With PBEsol, we obtain for InGa2N3 (P3m1) (+2.25% shear strain between [11-20] and [0001]) a theoretical minimum direct energy gap of 0.292 eV.

Calculations on VTiCN (No. 160) (+1% uniaxial strain along [1-100]) with PBEsol yield an average transverse strain of -0.210 %.

With PBEsol, we obtain for ZnNiO2 (R-3m) a max. atomic spin moment ms of 1.478 μB.

Calculations on a sheet of WSe2 (-1% biaxial strain in its plane) with PBEsol yield a strain energy per atom of 3.085 meV per atom and an average in-plane stress σ2D (+ tensile, − compressive) of -1.599 N/m.

Calculations on Al2SbBr (P-6m2) with rev-vdW-DF2 yield a theoretical VBM–CBM gap of 0.00 eV.

With RPBE, we obtain for MgGeN2 (No. 156) (remark: without LO-TO splitting) a highest Γ-point phonon frequency of 762 cm^-1.

With r2SCAN+D3(BJ), we obtain for SnMgO2 (P4mm) (at 2 GPa) a volume per atom of 16.0 A^3/atom.

With optB88-vdW, we obtain for ScBiSe2Te (No. 160) a volume per atom of 28.5 A^3/atom.

Calculations on VBO3 (No. 167) (on the lattice of CrBO3) with PBEsol yield a lowest zone-centre optic mode frequency (negative when imaginary) of 247.7 cm^-1.

With r2SCAN, we obtain for CrTi6C4Al (No. 187) (-0.5% biaxial strain in the (0001) plane) a volume per atom of 12.5 A^3/atom.

Calculations on TiMoN2 (No. 164) with PBE yield a volume per atom of 10.0 A^3/atom.

With GFN1-xTB (tight binding), we obtain for MoSeS (P-3m1) (-1.6% biaxial strain in the (0001) plane) (remark: doubtful: it relaxed to a cell whose proportions differ from the given one's by over 8%) a volume per atom of 18.5 A^3/atom.

Calculations on LiNb2O5 (No. 62) with CHGNet 0.3.0 (machine-learned potential) yield a lowest zone-centre optic mode frequency (negative when imaginary) of -172.2 cm^-1.

Calculations on a sheet of Mo2S3Se with PBE yield a theoretical minimum direct energy gap of 1.611 eV.

Calculations on Ba3HfZr2O9 (P4/mmm) with r2SCAN yield a theoretical minimum direct energy gap of 4.004 eV.

With SCAN, we obtain for NiAs-type CrTe (+2% uniaxial strain along [11-20], other dimensions held) a DOS within ~0.2 eV of EF of 0.350 states/eV per atom, a ⟨vF⟩ of 4.584 10⁵ m/s, a spin polarization near EF of 100 % and a max. atomic spin moment ms of 4.000 μB. When unstrained CrTe (NiAs type, P63/mmc) is measured, the ordered moment is 2.45 μB (for Cr).

With BLYP, we obtain for a freestanding sheet of Sn2VSe6 a vacuum work function of 5.40 eV.

Calculations on trigonal Se (No. 154) (-1.2% biaxial strain in the (0001) plane) with LDA yield a strain energy per atom of 1.612 meV per atom and a half-trace of the in-plane stress tensor (compression negative) of -0.621 GPa.

With GW (G0W0@PBE), we obtain for GeSiO4 (Cmmm) (+1.6% uniaxial strain along [100], other dimensions held) a theoretical VBM–CBM gap of 5.33 eV.

With SevenNet-l3i5 (machine-learned potential), we obtain for NaCl-type RbBr (+2% biaxial strain in the (001) plane, other dimensions held) a strain energy per atom of 3.017 meV per atom and a half-trace of the in-plane stress tensor (compression negative) of 0.519 GPa.

With PBE, we obtain for rock-salt ScP (Fm-3m) a volume per atom of 18.7 A^3/atom. Experimentally, it has a volume of 18.74 Å³/atom (diffraction).

Calculations on Nb2O5 (No. 59) with HSE06@PBE yield a theoretical minimum direct energy gap of 4.789 eV. In experiments on Nb2O5 (orthorhombic, Pbam), the band gap is 3.5 eV.

With rev-vdW-DF2, we obtain for WSbI (P-6m2) a DOS within ~0.2 eV of EF of 0.928 states/eV per atom.

With r2SCAN, we obtain for HfCr2Ta3N6 (No. 25) a DOS within ~0.4 eV of EF of 0.355 states/eV per atom, a spin polarization near EF of 11.51 % and a max. atomic spin moment ms of 2.696 μB.

Calculations on HfTaN2 (P-6m2) with LDA (remark: doubtful: it includes the strain energy of another functional's geometry) yield a formation energy from the elements of -1.79 eV atom⁻¹.

With PET-OMat-S (machine-learned potential), we obtain for Ru4Ge3Sn (No. 146) (remark: without LO-TO splitting) a highest Γ-point phonon frequency of 268 cm^-1.

Calculations on CuAlF4 (No. 65) with PBE+D3(BJ) yield a formation energy from the elements of -2.49 eV atom⁻¹.

With PBE, we obtain for CoNiSi4 (No. 123) a volume per atom of 13.1 A^3/atom.

Calculations on Sr2PbHf3O9 (No. 123) with MACE-MPA-0 (machine-learned potential) yield an isotropic shear modulus μ (Hill approximation) of 93.01 GPa, a Hill Young's modulus EH of 235.3 GPa, a second-order elastic constant C11 of 327.4 GPa, a second-order elastic constant C12 of 88.48 GPa, a second-order elastic constant C13 of 86.38 GPa and a second-order elastic constant C33 of 323.4 GPa.

Calculations on simple cubic Si with PET-OMat-S (machine-learned potential) yield a highest Γ-point phonon frequency of the simulation cell of 198.4 cm^-1.

With PET-OMat-S (machine-learned potential), we obtain for TaNb3P4 (No. 12) (remark: without LO-TO splitting) a highest Γ-point phonon frequency of 408 cm^-1.

With PBE, we obtain for a freestanding sheet of MnFeBr4 (+1% uniaxial strain in its plane, at right angles to a shortest lattice vector) a magnetization M of 1.50 μ_B/atom.